DFT results

According to GGA-PBE, tetragonal Fe7Co4Ni3 in P4/mmm has a lattice parameter a of 2.697 Å, a unit cell dimension c of 22.16 Å, a ρ of 8.269 g/cm³ and a mean distance to the closest neighbouring atom of 2.470 Å. At the GGA-PBE level, rhombohedral CuSbOS in R3m (under 8 GPa pressure) shows a lattice parameter a of 3.832 Å, a unit cell dimension c of 15.14 Å, a ρ of 6.040 g/cm³, a mean distance to the closest neighbouring atom of 2.223 Å, a minimum distance from S to its nearest neighbors of 2.234 Å and a maximum first-shell bond length around sulfur of 2.460 Å. According to GGA-PBEsol, corundum V2O3 in R-3c has a lattice parameter a of 4.781 Å, a unit cell dimension c of 14.24 Å, a ρ of 5.297 g/cm³, a mean distance to the closest neighbouring atom of 1.949 Å, a minimum distance from O to its nearest neighbors of 1.949 Å and a maximum first-shell bond length around oxygen of 2.015 Å. In the lab, it shows a = 4.99, c = 13.98 Å (karelianite) and a density of 4.87 g/cm³ (293 K). According to GGA-PBE, orthorhombic ZrNbMn in Imma (-0.8% [001] uniaxial strain) has a lattice parameter a of 5.315 Å, a lattice constant b of 5.539 Å, a unit cell dimension c of 7.036 Å, a ρ of 7.667 g/cm³, a mean distance to the closest neighbouring atom of 2.698 Å and a minimum distance from Nb to its nearest neighbors of 2.603 Å. At the GGA-PBE level, tetragonal K2NaScF6 in P4/mmm (+1.6% biaxial strain parallel to (110)) shows a lattice parameter a of 6.158 Å, a unit cell dimension c of 4.347 Å, a ρ of 2.622 g/cm³, a mean distance to the closest neighbouring atom of 2.260 Å, a minimum distance from Sc to its nearest neighbors of 1.986 Å and a maximum first-shell bond length around scandium of 2.174 Å. At the PBE+U level, BaGd2PdO5 in P4/mbm shows a lattice parameter a of 6.667 Å and a unit cell dimension c of 5.928 Å. In experiments on BaGd2PdO5 (P4/mbm), a = 6.608, c = 5.873 Å (diffraction). According to GGA-PBE, YFeAl in Amm2 has a lattice parameter a of 8.595 Å, a lattice constant b of 5.395 Å and a unit cell dimension c of 9.388 Å. According to GGA-PBEsol, hexagonal Ru2B3 in P6_3/mmc (+1% biaxial strain parallel to (0001)) has a lattice parameter a of 2.920 Å, a unit cell dimension c of 12.70 Å, a ρ of 8.307 g/cm³, a mean distance to the closest neighbouring atom of 2.052 Å, a minimum distance from B to its nearest neighbors of 1.862 Å and a maximum first-shell bond length around boron of 2.189 Å. In the lab, unstrained Ru2B3 (hexagonal, P63/mmc) shows a = 2.905, c = 12.81 Å and a density of 8.32 g/cm³ (theoretical density). At the GGA-PBE level, rhombohedral CdHfAs2 in R3m (under 1 GPa pressure) shows a lattice parameter a of 4.403 Å, a unit cell dimension c of 20.04 Å, a ρ of 6.525 g/cm³, a mean distance to the closest neighbouring atom of 2.566 Å and a ⟨d⟩ from the As site to its 4 NNs of 2.638 Å. According to GGA-PBEsol, rhombohedral SnGeTe2 in R-3m has a lattice parameter a of 4.305 Å, a unit cell dimension c of 21.19 Å, a ρ of 6.542 g/cm³, a mean distance to the closest neighbouring atom of 3.013 Å, a minimum distance from Ge to its nearest neighbors of 2.975 Å and a maximum first-shell bond length around germanium of 2.975 Å. At the r2SCAN meta-GGA level, orthorhombic SiGe in Iba2 shows a lattice parameter a of 6.787 Å, a lattice constant b of 6.795 Å, a unit cell dimension c of 6.791 Å, a ρ of 4.272 g/cm³ and a mean distance to the closest neighbouring atom of 2.368 Å. At the GGA-PBE level, tetragonal Ti2HgC2 in P4mm (+0.75% [110] uniaxial strain) shows a lattice parameter a of 4.022 Å, a unit cell dimension c of 5.340 Å, a ρ of 6.157 g/cm³, a mean distance to the closest neighbouring atom of 2.111 Å, a minimum distance from Hg to its nearest neighbors of 2.232 Å and a maximum first-shell bond length around mercury of 2.232 Å. At the GGA-PBE level, rosiaite-type PbSb2O6 (+1% biaxial strain parallel to (11-20)) shows a lattice parameter a of 5.398 Å, a unit cell dimension c of 5.523 Å, a ρ of 6.572 g/cm³, a mean distance to the closest neighbouring atom of 2.083 Å, a minimum distance from Sb to its nearest neighbors of 2.015 Å and a maximum first-shell bond length around antimony of 2.024 Å. When unstrained PbSb2O6 (PbSb2O6 type, P-31m) is measured, a = 5.3, c = 5.37 Å. According to rev-vdW-DF2, trigonal NbW2MoS8 in P3m1 (under 4 GPa pressure) has a lattice parameter a of 3.171 Å, a unit cell dimension c of 23.53 Å, a ρ of 6.588 g/cm³ and a mean distance to the closest neighbouring atom of 2.415 Å. At the GGA-PBEsol level, trigonal W2GeSiO8 in P3m1 shows a lattice parameter a of 5.466 Å, a unit cell dimension c of 10.18 Å, a ρ of 3.759 g/cm³ and a mean distance to the closest neighbouring atom of 1.737 Å. At the GGA-PBEsol level, tetragonal HfZrCu in I4mm shows a lattice parameter a of 3.159 Å, a unit cell dimension c of 11.06 Å, a ρ of 10.03 g/cm³ and a mean distance to the closest neighbouring atom of 2.799 Å. At the GGA-PBE level, tetragonal HfZrGe2O8 in I-4 shows a lattice parameter a of 4.901 Å, a unit cell dimension c of 10.64 Å, a ρ of 7.054 g/cm³, a mean distance to the closest neighbouring atom of 1.853 Å, a minimum distance from Hf to its nearest neighbors of 2.134 Å and a maximum first-shell bond length around hafnium of 2.276 Å. At the DFT-LDA level, rhombohedral Sc2InAlO6 in R3 (R3 atomic arrangement with 100% mixed pairs) shows a lattice parameter a of 5.193 Å, a unit cell dimension c of 13.85 Å, a ρ of 5.047 g/cm³ and a mean distance to the closest neighbouring atom of 1.963 Å. At the GGA-PBE level, WReO6 in P4/mmm (at 6 GPa) shows a lattice parameter a of 3.783 Å, a unit cell dimension c of 7.570 Å, a ρ of 7.143 g/cm³, a mean distance to the closest neighbouring atom of 1.885 Å, a minimum distance from Re to its nearest neighbors of 1.873 Å and a maximum first-shell bond length around rhenium of 1.892 Å. According to GGA-PBEsol, ZrAl3-type Pd3Tl in I4/mmm (+1.5% biaxial strain in the (110) plane) has a lattice parameter a of 4.099 Å, a unit cell dimension c of 15.56 Å, a ρ of 13.31 g/cm³, a mean distance to the closest neighbouring atom of 2.820 Å, a minimum distance from Pd to its nearest neighbors of 2.815 Å and a maximum first-shell bond length around palladium of 2.944 Å. Measurements on unstrained Pd3Tl (D023, I4/mmm) find a = 4.117, c = 15.274 Å. At the r2SCAN meta-GGA level, TaVO5 in P21/m (at 6 GPa) shows a lattice parameter a of 3.856 Å, a lattice constant b of 3.686 Å, a unit cell dimension c of 12.30 Å, a ρ of 5.924 g/cm³, a mean distance to the closest neighbouring atom of 1.796 Å and a minimum distance from V to its nearest neighbors of 1.600 Å. At the GGA-PBEsol level, tetragonal Ba2NbTiO6 in P4/mmm (+2% biaxial strain parallel to (110)) shows a lattice parameter a of 4.052 Å, a unit cell dimension c of 8.228 Å, a ρ of 6.288 g/cm³, a mean distance to the closest neighbouring atom of 2.189 Å, a minimum distance from Ti to its nearest neighbors of 2.026 Å and a maximum first-shell bond length around titanium of 2.069 Å. At the GGA-PBE level, rhombohedral Cs4BiTaCl12 in R-3m (+1% biaxial strain parallel to (0001)) shows a lattice parameter a of 7.850 Å, a ρ of 3.286 g/cm³, a mean distance to the closest neighbouring atom of 2.771 Å, a minimum distance from Ta to its nearest neighbors of 2.375 Å, a maximum first-shell bond length around tantalum of 2.375 Å and a strain perpendicular to the (0001) plane of -0.815 %. According to GGA-PBEsol, rhombohedral Zr3Si3N8 in R3 has a lattice parameter a of 9.181 Å, a unit cell dimension c of 6.699 Å, a ρ of 4.788 g/cm³, a mean distance to the closest neighbouring atom of 1.811 Å, a minimum distance from Si to its nearest neighbors of 1.718 Å and a maximum first-shell bond length around silicon of 1.812 Å. According to PBE+U, monoclinic CrMn3P4O16 in Pm has a lattice parameter a of 4.866 Å, a lattice constant b of 5.970 Å, a unit cell dimension c of 9.842 Å and an angle between the a and c axes of the conventional cell of 90.90 degrees. At the r2SCAN meta-GGA level, orthorhombic Al4HfTiO10 in Amm2 (+2.4% biaxial strain parallel to (001)) shows a lattice parameter a of 10.15 Å, a lattice constant b of 3.696 Å, a unit cell dimension c of 9.290 Å, a ρ of 4.710 g/cm³, a mean distance to the closest neighbouring atom of 1.874 Å and a minimum distance from O to its nearest neighbors of 1.799 Å. According to GGA-PBEsol, orthorhombic YScAl2N4 in Pmm2 (-4.5% [100] uniaxial strain) has a lattice parameter a of 2.921 Å, a lattice constant b of 4.594 Å, a unit cell dimension c of 6.182 Å, a ρ of 4.881 g/cm³, a mean distance to the closest neighbouring atom of 2.052 Å and a minimum distance from N to its nearest neighbors of 1.967 Å. According to r2SCAN meta-GGA, trigonal Ti3Ta5C4 in P3m1 (-1% biaxial strain parallel to (0001)) has a lattice parameter a of 3.040 Å, a unit cell dimension c of 19.87 Å, a ρ of 11.45 g/cm³, a mean distance to the closest neighbouring atom of 2.283 Å, a minimum distance from Ta to its nearest neighbors of 2.147 Å and a maximum first-shell bond length around tantalum of 3.040 Å. At the r2SCAN+rVV10 level, orthorhombic AlB3N4 in Imm2 (under 1 GPa pressure) shows a lattice parameter a of 2.630 Å, a lattice constant b of 12.47 Å, a unit cell dimension c of 4.689 Å, a ρ of 2.494 g/cm³, a mean distance to the closest neighbouring atom of 1.494 Å and a minimum distance from N to its nearest neighbors of 1.362 Å. According to GGA-PBE, orthorhombic Tm2Ni7AsP3 in Pmn2_1 has a lattice parameter a of 3.704 Å, a lattice constant b of 9.180 Å and a unit cell dimension c of 10.29 Å. According to GGA-PBE, an isolated sheet of MgSiTe3 has a lattice parameter a of 3.926 Å, a mean distance to the closest neighbouring atom of 2.787 Å and a thickness d from the bottommost to the topmost atom of 7.045 Å. At the GGA-PBEsol level, trigonal Rh3Co7 in P3m1 (+1% biaxial strain parallel to (0001)) shows a lattice parameter a of 2.590 Å, a unit cell dimension c of 20.11 Å, a ρ of 10.25 g/cm³, a mean distance to the closest neighbouring atom of 2.471 Å, a minimum distance from Rh to its nearest neighbors of 2.542 Å and a maximum first-shell bond length around rhodium of 2.701 Å.